Computed values

Formula; Space group; System; Theory; Calculated band-gap energy [eV]; experimental value
bismuth antimonate (BiSbO4); Cmmm; under uniaxial strain of +0.8% in the [010] direction; GW (G0W0 from PBE); 1.73; -
Sr3CdIrO6; R-3c; +1.6% biaxial strain in the (0001) plane; DFT (LDA); 0.00; -
arsenic(III) iodide (AsI3); R-3; -; DFT (r2SCAN); 2.37; band gap = 2.08 eV (293 K, indirect, optical absorption)
Ga3P2As; P3m1; -; GW (G0W0 from PBE); 1.79; -
antimony sulfide iodide (SbSI); Pnma; shear strain of +3% between the [010] and [100] directions; DFT (LDA); 1.37; unstrained SbSI (Pnma): band gap = 1.88 eV
GeSi5N8; R-3m; -; HSE06@PBE; 3.71; -
W2SSeTe2; P3m1; at 1 GPa; rev-vdW-DF2; 0.57; -
magnesium iodide (MgI2); R-3m; (0001) biaxial strain, ε = +1.5%; HSEsol; 4.01; -
W2S3Te; P3m1; -; HSE06@PBE; 1.02; -
PbMgSeTe; R3m; -; HSE03; 0.77; -
HfSiC2; R3m; -; DFT (PBEsol); 1.18; -
Pb2SnNb3O9; P4/mmm; shear strain of +3% between the [001] and [100] directions; WC; 0.00; -